We ran RPBE on the (01-18) surface of Ti4CN3 (space group R-3m) and found that its adsorption energy of CO by RPBE is -0.51 eV.

When AgCuS (silver copper sulfide) (space group Cmcm, #63) is calculated with HSE06, the calculated band gap is 1.0 eV. As measured, AgCuS (room-temperature orthorhombic (beta), Cmc21) has a band gap of 0.9 eV (optical diffuse reflectance).

When IrO2 (space group Pa-3) is calculated with r2SCAN, the energy of formation is -0.9 eV/atom. Measurements on IrO2 (P42/mnm) find a formation enthalpy of -57.4 kcal/mol, or -0.83 eV/atom (298 K).

We ran r2SCAN on Cs2Bi2O5 (space group Imma) and found that its shear modulus is 46 GPa and its Young's modulus is 111 GPa.

We ran r2SCAN on ZrNi4P2 (zirconium nickel phosphide) (space group P4_2/mnm, #136) and found that its volume is 12 Å³/atom.

When a (0001)-oriented surface of La5Sb3 (lanthanum antimonide) (space group P6_3/mcm, #193) is calculated with r2SCAN+rVV10, the surface energy is 0.9 J/m2.

We ran r2SCAN on the (215) surface of Hf4TaRu5 (space group P4/mmm) and found that its surface energy is 2.6 J/m2.

We ran the study of adsorption in BEEF-vdW (on RPBE's structures) on a (110)-oriented surface of NbGaGe (niobium gallium germanide) (space group Fdd2, #43) (slab: large) and found that its spread of the adsorption energy of H over BEEF-vdW's ensemble is 0.07 eV.

We ran r2SCAN+rVV10 on AuIn7Te4Se16 (space group I-4) and found that its net moment is 0.0 μB/atom.

When a (221)-oriented surface of Fe-Ga compound Fe5Ga3 (space group Cmmm, #65) is calculated with r2SCAN, the surface energy is 1.5 J/m2.

When Hf3Ti2Ge3 (hafnium titanium germanide) (space group P6_3/mcm, #193) is calculated with r2SCAN, the volume is 18 Å³/atom.

When La3GaSe2 (lanthanum gallium selenide) (space group Immm, #71) is calculated with r2SCAN+rVV10, the shear modulus is 35 GPa and the Young's modulus is 90 GPa.

When the Mn-Zn compound Mn3Zn11 (space group Immm, #71) is calculated with r2SCAN, the density is 7.14 g/cm³, the energy above competing phases is 55 meV/atom, the cohesive energy is 1.87 eV/atom and the states at Fermi level is 0.30 per eV per atom.

We ran G0W0@r2SCAN (with r2SCAN's spin-orbit coupling added) on BaCaSi (barium calcium silicide) (space group Pnma, #62) and found that its calculated least direct gap by G0W0 with spin-orbit coupling is 0.73 eV and its calculated excess of the least direct gap over the band gap by G0W0 with spin-orbit coupling is 0.00 eV.

We ran r2SCAN on a (01-11)-oriented surface of TiTaN (titanium tantalum nitride) (space group P3m1, #156) (remark: on the TiN side of (01−11), C next to Ta and Ti, O to Ti, at a higher saddle than the lowest, with the bond at 1.30 Å) and found that its transition-state energy for splitting CO2 in r2SCAN is -1.94 eV.

When the point defect Ni_i in Zn3BeS4 (zinc beryllium sulfide) (space group R3m, #160) is calculated with r2SCAN, against HSE06's band edges, the defect's donor level, below the conduction-band bottom is 2.36 eV, the defect's acceptor level, above the valence-band top is 3.55 eV and the defect's deepest level, from the nearer band edge is 1.47 eV.